With HSE06@PBE, we obtain for hexagonal trirubidium antimonide [P63/mmc] a calculated Eg of 0.67 eV. Experimentally, Rb3Sb (β, cubic) has a band gap of 1.0 eV.

Calculations on hexagonal close-packed lutecium (uniaxially strained by +2% along [0001], zero transverse strain) with DFT-r2SCAN yield a basal-plane resistivity scaling figure of merit (ρ0λ) of 16.08 10⁻¹⁶ Ω m², a bulk resistivity × MFP, c direction of 5.827 10⁻¹⁶ Ω m², an E(ε) − E(0) of 3.174 meV per atom and a longitudinal stress in uniaxial tension (+) or compression (−) of 1.719 GPa.

With PET-OMAD-S (machine-learned potential), we obtain for rutile rhodium(IV) oxide a min. optical phonon freq. at Γ (imag. as negative) of 102.4 cm-1.

With DFT-r2SCAN, we obtain for NbCu [P63/mmc] (remark: doubtful) an electronic density of states near the Fermi level (within about 0.2 eV) of 0.513 states/eV per atom and an average vF of 2.824 10⁵ m/s.

With GW (G0W0 from PBE), we obtain for Na3OCl [Pm-3m] (+1% isotropic strain within the (001) plane) a calculated Eg of 4.05 eV.

With PW91, we obtain for α-titanium (-1.5% isotropic strain within the (0001) plane) an electronic density of states near the Fermi level (within about 0.2 eV) of 1.095 states/eV per atom, an average vF of 2.682 10⁵ m/s, a Drude plasma energy ħω_p averaged over directions of 3.773 eV, an unscreened plasma energy in the basal plane of 3.665 eV, a bare c-axis plasma frequency ωp,c of 3.980 eV and a direction-averaged ρλ of 11.95 10⁻¹⁶ Ω m². Measurements on unstrained Ti (P63/mmc) find a plasma energy of 2.52 eV (Drude fit by eye to infrared optical constants).

Calculations on MgZnSe2 [P3m1] (-0.5% isotropic strain within the (0001) plane) with DFT-PBEsol yield an out-of-plane strain ε⊥ for the (0001) orientation of 0.386 %.

With PET-OMat-S (machine-learned potential), we obtain for zinc-blende CdTe [F-43m] (at 4.5 GPa) a V/N of 32.9 Å^3/atom. As measured, CdTe (F-43m) at ambient pressure has a volume of 34.01 Å³/atom (diffraction).